First-principles data

With HSE06, we obtain for orthorhombic CuLaS2 (Pmma, #51) a computed E_gap of 1.0 eV.

Calculations on tetragonal In2Cd3MgCa6 (I4mm, #107) with HSE06 yield a computed E_gap of 0.0 eV.

With LDA, we obtain for Ta2Ga (I4/mmm) a computed E_gap of 0.0 eV.

With TASK, we obtain for trigonal GaIn2TeSe2 (P3m1, #156) (uniaxially strained by +1.6% along [11-20], zero transverse strain) a computed E_gap of 0.8 eV.

With LDA, we obtain for tetragonal NbLaBa2O6 (I4/m, #87) a computed E_gap of 3.1 eV.

Calculations on 2H-WTe2 (P63/mmc) (+2.4% biaxial strain in the (0001) plane) with rVV10 yield a computed E_gap of 0.5 eV. As measured, WTe2 (1T' monolayer, Pmn21) has a band gap of 0.06 eV (monolayer, film, ARPES).

With r²SCAN+SOC, we obtain for hexagonal GaNbZrC (P63mc, #186) a computed E_gap of 0.0 eV.

Calculations on cubic GaPd3 (Pm-3m, #221) with HSE06 yield a computed E_gap of 0.0 eV.

With r²SCAN+D3(BJ), we obtain for tetragonal RuO4 (I-42m, #121) (under 1.5 GPa pressure) a computed E_gap of 2.4 eV.

With HSE06, we obtain for CsCl-type KH (Pm-3m, #221) a computed E_gap of 3.2 eV.

With optB88-vdW, we obtain for SnBr2 (C2/m) (on the lattice of SnCl2) a computed E_gap of 1.3 eV. As measured, unstrained SnBr2 (Pnma) has a band gap of 3.4 eV.

With HSE06, we obtain for K2VI3F (Immm) a computed E_gap of 2.8 eV.

Calculations on rhombohedral ordered Mg0.8Zn0.2Se (R3m, #160) (under 6 GPa pressure) with HISS yield a computed E_gap of 3.9 eV.

Calculations on hexagonal PbCsCO3F (P-6m2, #187) with HSE06 yield a computed E_gap of 4.7 eV. Experimentally, it has a band gap of 4.1 eV (experimental value quoted from Tran et al. 2014).

Calculations on trigonal CdGe3C2 (P3m1, #156) (under 5 GPa pressure) with HSE06 yield a computed E_gap of 0.0 eV.

Calculations on tetragonal LiNa2SbS4 (P-42m, #111) with r2SCAN yield a computed E_gap of 3.2 eV.